{"formula": "Pb2SSe", "sg": "P4/mmm", "xc": "PET-OMAD-S (machine-learned potential)", "ΔEf [eV atom⁻¹]": -0.5}
{"formula": "WO2", "sg": "R3m", "xc": "PBE+D3(BJ)", "ΔEf [eV atom⁻¹]": -1.9, "lab value": "WO2 (P21/c): formation enthalpy = -589.6 kJ/mol (298 K, Kubaschewski thermochemical tables)"}
{"formula": "GaAlO3", "sg": "R3m", "case": "isolated sheet, 1L", "xc": "PBE+D3", "remark": "doubtful: it includes the strain energy of another functional's geometry", "ΔEf [eV atom⁻¹]": -2.3}
{"formula": "AlGa3Sb4", "sg": "P-43m", "xc": "MS2", "remark": "doubtful: it includes the strain energy of another functional's geometry", "ΔEf [eV atom⁻¹]": -0.1}
{"formula": "ZrHfC2", "sg": "R-3m", "xc": "r²SCAN", "ΔEf [eV atom⁻¹]": -1.1}
{"formula": "ScSbSeTe2", "sg": "R3m", "case": "isolated sheet, 1L", "xc": "rVV10", "ΔEf [eV atom⁻¹]": -0.6}
{"formula": "Sn2Se3S", "sg": "R-3m", "xc": "PBE", "ΔEf [eV atom⁻¹]": -0.3}
{"formula": "CsAlS2", "sg": "Fd-3m", "xc": "MACE-MPA-0 (machine-learned potential)", "ΔEf [eV atom⁻¹]": -1.1}
{"formula": "LuScTaNbO8", "sg": "P2", "xc": "r²SCAN", "remark": "doubtful: it includes the strain energy of another functional's geometry", "ΔEf [eV atom⁻¹]": -3.5}
{"formula": "B20 nickel monosilicide", "sg": "P213", "xc": "r²SCAN", "ΔEf [eV atom⁻¹]": -0.4, "lab value": "NiSi (Pnma): formation enthalpy = -86.3 kJ/mol"}
{"formula": "Ti4CN3", "sg": "R-3m", "xc": "PBE", "ΔEf [eV atom⁻¹]": -1.5}
{"formula": "ReSSe", "sg": "P-3m1", "case": "isolated sheet, 1L", "xc": "r2SCAN+rVV10", "remark": "doubtful: it includes the strain energy of another functional's geometry", "ΔEf [eV atom⁻¹]": -0.2}
{"formula": "Sc2AlGaO6", "sg": "R3", "xc": "SevenNet-0 (machine-learned potential)", "ΔEf [eV atom⁻¹]": -3.0}
{"formula": "SbBr3 (antimony tribromide)", "sg": "C2/m", "xc": "LDA", "ΔEf [eV atom⁻¹]": -1.0, "lab value": "SbBr3 (phase not stated): formation enthalpy = -62 kcal/mol (298 K)"}
{"formula": "L1₂-ordered AgPt3", "xc": "rev-vdW-DF2", "ΔEf [eV atom⁻¹]": 0.0}
{"formula": "Sc2Ge2Se5", "sg": "P-3m1", "case": "isolated sheet, 1L", "xc": "PET-MAD-S 1.6 (machine-learned potential)", "remark": "doubtful: it includes the strain energy of another functional's geometry", "ΔEf [eV atom⁻¹]": -1.1}
{"formula": "SnSi3Ge4", "sg": "Cm", "xc": "PET-MAD-S 1.6 (machine-learned potential)", "ΔEf [eV atom⁻¹]": 0.1}
{"formula": "Pd3Pt2NiSi3", "sg": "Pm", "xc": "MACE-MPA-0 (machine-learned potential)", "ΔEf [eV atom⁻¹]": -0.7}
{"formula": "α-Ga2O3", "sg": "R-3c", "xc": "PBE+D3(BJ)", "remark": "doubtful: it includes the strain energy of another functional's geometry", "ΔEf [eV atom⁻¹]": -1.9, "lab value": "Ga2O3 (C2/m): formation enthalpy = -1089 kJ/mol (298 K, Kubaschewski thermochemical tables)"}
{"formula": "Ti2NbN3", "sg": "P-3m1", "xc": "PBEsol", "ΔEf [eV atom⁻¹]": -1.7}
{"formula": "Mg3CdO4", "sg": "Pm-3m", "xc": "SevenNet-l3i5 (machine-learned potential)", "ΔEf [eV atom⁻¹]": -2.2}
{"formula": "PtCuAl2", "sg": "P4/mmm", "xc": "PET-OMat-S (machine-learned potential)", "ΔEf [eV atom⁻¹]": -0.6}
{"formula": "SrSbSe2F", "sg": "P4/nmm", "xc": "PBE+D3(BJ)", "ΔEf [eV atom⁻¹]": -1.7}
{"formula": "vacancy-ordered double perovskite rubidium hexachlorotellurate", "sg": "Fm-3m", "xc": "SevenNet-l3i5 (machine-learned potential)", "ΔEf [eV atom⁻¹]": -1.3, "lab value": "formation enthalpy = -1237 kJ/mol (single crystal, 298 K)"}
{"formula": "InAlBi2", "sg": "R-3m", "xc": "PBE", "ΔEf [eV atom⁻¹]": 0.1}
{"formula": "ScZnAlO4", "sg": "R3m", "xc": "revPBE", "remark": "doubtful: it includes the strain energy of another functional's geometry", "ΔEf [eV atom⁻¹]": -2.6}
{"formula": "TaNb3Mo2", "sg": "P-3m1", "xc": "PET-OMat-S (machine-learned potential)", "ΔEf [eV atom⁻¹]": -0.1}
{"formula": "Mg4CdS5", "sg": "R3m", "xc": "PBE", "ΔEf [eV atom⁻¹]": -1.3}
{"formula": "Hf2TiS6", "sg": "C2/m", "xc": "MACE-MPA-0 (machine-learned potential)", "remark": "doubtful: it includes the strain energy of another functional's geometry", "ΔEf [eV atom⁻¹]": -1.4}
{"formula": "Cu3Sn", "sg": "P63/mmc", "xc": "vdW-DF-cx", "remark": "doubtful: it includes the strain energy of another functional's geometry", "ΔEf [eV atom⁻¹]": 0.0, "lab value": "Cu3Sn (ε): formation enthalpy = -33 kJ/mol, or -0.085 eV/atom (298 K)"}
{"formula": "InVO3", "sg": "R-3", "xc": "PBE", "remark": "doubtful: it includes the strain energy of another functional's geometry", "ΔEf [eV atom⁻¹]": -1.7}
{"formula": "K2AgBi", "sg": "Cmcm", "xc": "PET-OMat-S (machine-learned potential)", "ΔEf [eV atom⁻¹]": -0.3}